Task: estimate the DFT-PBEsol result for CsHg2InTe4 [I222].
Answer: volume 38.7 Å³/atom

Q: What does OFR2 give for BaPdZn3 [Pm-3m, #221] (pressure: 4 GPa)?
A: The volume is 21.7 Å³/atom.

Q: What does DFT-PBEsol give for SrCuO6I [P-31c, #163] (-1% (0001) biaxial strain)?
A: The volume is 13.5 Å³/atom.

Task: estimate the MACE-MPA-0 (machine-learned potential) result for Te2SeSO8 [Cm, #8].
Answer: volume 16.4 Å³/atom

Q: What does vdW-DF2 give for B2 PtAl [Pm-3m]?
A: The volume is 15.9 Å³/atom.

Q: What does optPBE-vdW give for Nb2Ni [Cmmm, #65] (Amm2 atomic arrangement)?
A: The volume is 15.8 Å³/atom.

Task: estimate the DFT-PBEsol result for LaMn2SiN [Cmcm].
Answer: volume 14.4 Å³/atom

Task: estimate the MACE-MPA-0 (machine-learned potential) result for BeHgPbSe4 [Ama2, #40].
Answer: volume 27.9 Å³/atom

Q: What does vdW-DF3-opt2 give for C15Bi2O15W3 [P-1, #2]?
A: The volume is 16.7 Å³/atom.
When it is measured, the volume is 17.61 Å³/atom (diffraction).

Q: What does DFT-PBEsol give for Hf2B3C [Imm2, #44] (uniaxial strain ∥ [010]: -3%)?
A: The volume is 9.3 Å³/atom.

Q: What does DFT-r2SCAN give for Mg3CdO4 [R-3m, #166]?
A: The volume is 10.2 Å³/atom.

Task: estimate the PET-OMAD-S+D3(BJ) (machine-learned potential) result for SbIn3S4Te2 [Cm].
Answer: volume 28.9 Å³/atom

Task: estimate the DFT-PBEsol result for K3TaSeTe3 [R3m, #160] (uniaxial strain ∥ [0001]: -0.5%).
Answer: volume 36.3 Å³/atom

Q: What does Stillinger-Weber (force field) give for Hg3Zn3S4Se2 [P3m1, #156] (uniaxial strain ∥ [11-20]: -1.5%)?
A: The volume is 23.2 Å³/atom.

Q: What does PET-MAD-S 1.6 (machine-learned potential) give for In2Al3P5 [R3m] (-2% biaxial strain in the (0001) plane)?
A: The volume is 21.9 Å³/atom.

Task: estimate the SevenNet-l3i5+D3(BJ) (machine-learned potential) result for ScBi3Sb2Te9 [P3m1, #156] (uniaxial strain ∥ [11-20]: -0.5%).
Answer: volume 32.1 Å³/atom

Q: What does r2SCAN+D3(BJ) give for WMo2Se6 [P-6m2, #187] (+3% (0001) biaxial strain)?
A: The volume is 22.1 Å³/atom.

Task: estimate the HISS result for Cr4Mg2CAs [P-3m1, #164] (remark: doubtful).
Answer: volume 17.2 Å³/atom

Q: What does DFT-PBEsol give for NbW2O6 [P42/mnm]?
A: The volume is 11.2 Å³/atom.

Q: What does rev-vdW-DF2 give for Ga6Al2Se5S3 [P3m1, #156] (+3% (0001) biaxial strain)?
A: The volume is 24.7 Å³/atom.

Q: What does DFT-r2SCAN give for Li2NbVTe4 [P-6m2, #187]?
A: The volume is 22.4 Å³/atom.

Task: estimate the DFT-r2SCAN result for Ru6Al4SiGe [C2/m, #12] (uniaxial strain ∥ [100]: +1%).
Answer: volume 13.2 Å³/atom

Task: estimate the r2SCAN+rVV10 result for Y2Cu2In [P4/mbm, #127] (uniaxial strain ∥ [110]: +2.4%).
Answer: volume 21.0 Å³/atom

Task: estimate the rVV10 result for Nb2Ta2S7Te [Pm].
Answer: volume 21.3 Å³/atom